Simulation summary

Ta₂Zn₄N [P-6, no. 174]
functional: GGA-PBEsol
formation enthalpy: -0.38 eV per atom

Th3P4-type Th₃As₄
functional: HSE
computed min. direct gap: 0.74 eV
expt.: band gap 0.43 eV (experimental value quoted from the Gmelin handbook)

Ag₄Se [I4/m, no. 87]
functional: r2SCAN+rVV10
magnetization M: 0.00 μB per atom

Sc₃AsO₆ [R-3, no. 148]
functional: r2SCAN+rVV10
formation enthalpy: -3.22 eV per atom

Na₂FeIrO₆ [P2₁/c, no. 14]
functional: r2SCAN+U
remark: the magnetic order is undecided
max. atomic moment: 3.79 μB
net magnetization: 0.00 T
abs(P(EF)): 0.00 %
energy of the lowest non-ferromagnetic order relative to the ferromagnetic state: 0.0 meV per magnetic atom

FeRuPt₂ [I4/mmm, no. 139]
functional: r²SCAN
formation enthalpy: -0.12 eV per atom

PtAlCrSe₄ [P3m1, no. 156]
functional: r2SCAN+rVV10
mass per unit volume: 6.51 g/cc
E_hull (compound itself excluded from the hull): 87 meV atom⁻¹
cohesive energy per atom: 4.19 eV per atom
D(EF): 0.16 per eV per atom

VCuSi₂ [P2₁/m, no. 11]
functional: r²SCAN
cell volume per atom: 13.9 Å3/atom

LiVN2 [Pmc21], no spin
functional: r²SCAN
formation enthalpy: -0.98 eV per atom

SrCo₆O₁₁ [P6₃/mmc, no. 194]
functional: r2SCAN+U
energy of the lowest non-ferromagnetic order relative to the ferromagnetic state: -4.9 meV per magnetic atom

SbI₂Cl [Pnma, no. 62]
functional: r2SCAN+rVV10
modulus of elasticity in shear: 7 GPa
elastic modulus: 16 GPa

LiHgPb₂ [Pmmm, no. 47]
functional: r²SCAN
magnetization M: 0.00 μB per atom